hexagonal La-Pd-In compound LaPd₂In (space group P6₃/mmc); DFT-PBEsol; volume per atom 21.3 A^3/atom; vs experimental value: volume 21.84 Å³/atom (293 K, diffraction)
HfZrS4 (space group C2/m), sheet, 2 layers; PBE+D3(BJ); theoretical energy band gap 1.04 eV
rhombohedral scandium gallium oxide ScGaO₃ (space group R3c); DFT-PBEsol; theoretical energy band gap 3.87 eV
Sr2HfSnO6 (space group I4/m); DFT-PBE; conduction-band effective mass 0.37 m₀